DFT results

Sr3Sc2Ag2O5Se2 (I4/mmm) was studied in r²SCAN, where its volume equals 17.1 Å³/atom.
Within r²SCAN+D3(BJ), As2SSe2 (R-3m) is found to have a volume of 22.0 Å³/atom.
Within MS-PBEl, Ag2SnSb (Fm-3m) is found to have a volume of 22.0 Å³/atom.
Experiment gives unstrained SrV2O6 (Pnma) a volume of 12.49 Å³/atom (diffraction). SrV2O6 (C2/m) (+2.4% biaxial strain parallel to (010)) was studied in CHGNet 0.3.0+D3(BJ) (machine-learned potential), where its volume equals 13.7 Å³/atom.